First-principles data

rock salt SmO | LAK | magnetization M 2.97 μ_B/atom
BiSbSe2Te (R3m) | PET-MAD-S 1.6+D3(BJ) (machine-learned potential) | stiffness matrix element C44 20.50 GPa | Hill-averaged Poisson ratio 0.276
alpha-quartz silicon dioxide | RPBE | calculated direct gap Eg,dir 6.099 eV; vs experimental value: SiO2 (P42/mnm): optical gap = 8.75 eV (single crystal, 290 K, optical absorption threshold)
PbHfCSn (R3m) | LAK (remark: doubtful: it includes the strain energy of another functional's geometry) | E_form 0.24 eV/atom
cubic Laves phase Pd2Ca, pressure: 12 GPa | PBE | mean atomic volume 17.7 A^3/atom
AlGaP2 (Cm) | PBEsol | hole eff. mass (directional harmonic avg.) 0.340 m_0
GeSiO4 (P2), -0.5% axial strain in the [001] direction | r2SCAN | lowest Γ-point phonon frequency excluding acoustic modes (imaginary reported as negative) 65.33 cm-1 | ⟨ε∞⟩ 2.642 | polarization-averaged long-wavelength refractive index 1.625
TiMoSeS (P3m1), +1.5% uniaxial strain along [11-20] | LDA | mean atomic volume 15.0 A^3/atom
Ge3Si5C4 (Pm), (100) plane strained biaxially by +1.2% | LDA | N(E) within ~0.4 eV of EF 0.168 states/eV per atom
V2TiHfO8 (Pm), (001) plane strained biaxially by -1% | PBEsol | maximum first-shell bond length around hafnium 2.096 Å
NbCrSe4 (Cmmm) | r2SCAN | N(E) within ~0.2 eV of EF 0.362 states/eV per atom | spin polarization near the Fermi level 52.26 % | largest on-site spin moment 2.818 μ_B
Si2C3 (R3m), pressure: 12 GPa | PET-MAD-S 1.6 (machine-learned potential) | mean atomic volume 8.9 A^3/atom
GeSi4C5 (P3m1), (0001) plane strained biaxially by +0.5% | HSE06@PBE | calculated band-gap energy 2.31 eV
AuMn3La2Si4 (P-4m2), (001) plane strained biaxially by +1.5% | PBEsol | magnetization M 0.58 μ_B/atom
ZnMgO2 (Pmma), (100) plane strained biaxially by -1% | PBE+D3(BJ) (remark: without LO-TO splitting) | ω_max(Γ) 575 cm-1
GeSi3O8 (Cmmm), -0.8% biaxial strain in the (001) plane | LDA | hole eff. mass (directional harmonic avg.) 1.181 m_0 | E(ε) − E(0) 1.759 meV per atom | mean in-plane stress σ∥ (positive = tensile) -4.377 GPa
fcc aluminum | RPBE | electronic density of states at the Fermi level N(EF) 0.417 states/eV per atom
orthorhombic nickel monosilicide (Pnma) | PBE | mean atomic volume 12.2 A^3/atom; vs experimental value: volume = 12.09 Å³/atom (diffraction)
InGa5N6 (P3m1), (0001) plane strained biaxially by -1% | r2SCAN | me* 0.17 m_0
Mo3WN4 (P-3m1) | PET-OMat-S (machine-learned potential) | mean atomic volume 10.1 A^3/atom
rutile-type zirconium oxide | PBE | mean atomic volume 13.0 A^3/atom; vs experimental value: ZrO2 (P21/c): volume = 11.70 Å³/atom (diffraction)
Mo3ReS8 (P-6m2) | PBE+D3(BJ) | magnetization M 0.02 μ_B/atom
Ni6CoMn (Pmm2) | MACE-MPA-0 (machine-learned potential) | Hill-averaged shear modulus GH 83.03 GPa | polycrystalline Young's modulus (Hill) 216.9 GPa | Hill-averaged Poisson ratio 0.306 | aggregate compressional wave velocity VP 5.855 km s⁻¹ | polycrystalline shear wave velocity 3.095 km s⁻¹ | θD from the mean sound velocity 460.9 K
w-boron nitride (P63mc) | PET-OMat-S (machine-learned potential) | Hill-averaged shear modulus GH 376.2 GPa | polycrystalline Young's modulus (Hill) 837.1 GPa | stiffness matrix element C11 910.2 GPa | stiffness matrix element C12 143.6 GPa | stiffness matrix element C13 28.08 GPa | stiffness matrix element C33 1021 GPa; vs experimental value: BN (h-BN, P63/mmc): Young's modulus = 84 GPa (ceramic, 298 K); BN (zincblende, F-43m): shear modulus = 399 GPa (single crystal, Brillouin scattering)